With hybrid DFT (HSE06), we obtain for PbCd4S5 (I4/mmm) (remark: doubtful: it includes the strain energy of another functional's geometry) a heat of formation of -0.6 eV atom⁻¹. Calculations on FeNiAs (P-62m) (spins up-up-down) with WC yield a magnetization M of 0.3 Bohr magnetons per atom. Calculations on ZnWSe4 (C2/c) with DFT-LDA yield a density of states within about 0.4 eV of the Fermi energy of 0.268 states/eV per atom. With hybrid DFT (HSE06), we obtain for AlGaO3 (C2/c) (+1.6% biaxial strain in the (001) plane) a calculated E_gap of 4.7 eV. Experimentally, AlGaO3 (alloy, R-3c) has a band gap of 6.45 eV (film, XPS energy-loss onset). Calculations on AlTiTaO6 (P4_2nm) with DFT (PBEsol) yield a mean atomic volume of 10 Å³ per atom. Calculations on ZrRu7 (Fm-3m) with GFN1-xTB (tight binding) yield a mean atomic volume of 16 Å³ per atom. With GW (G₀W₀@r²SCAN), we obtain for ScB2N3 (P6_3/m) a calculated E_gap of 2.4 eV. With PET-MAD-S 1.6 (machine-learned potential), we obtain for WTiSe4 (Cmmm) a heat of formation of -0.7 eV atom⁻¹. Calculations on Pb3In4O9 (R32) with SevenNet-l3i5 (machine-learned potential) yield a mean atomic volume of 15 Å³ per atom. With SevenNet-l3i5 (machine-learned potential), we obtain for FePd4In5 (P4/mmm) a C44 of 29.10 GPa and a Poisson's ratio from the Hill-averaged bulk and shear moduli of 0.455. With revTPSS, we obtain for Sr2IrPtGa4 (Amm2) (remark: doubtful: it includes the strain energy of another functional's geometry) a heat of formation of -0.6 eV atom⁻¹. Calculations on In5AlP6 (Pm) with hybrid DFT (HSE06) yield a mean atomic volume of 25 Å³ per atom.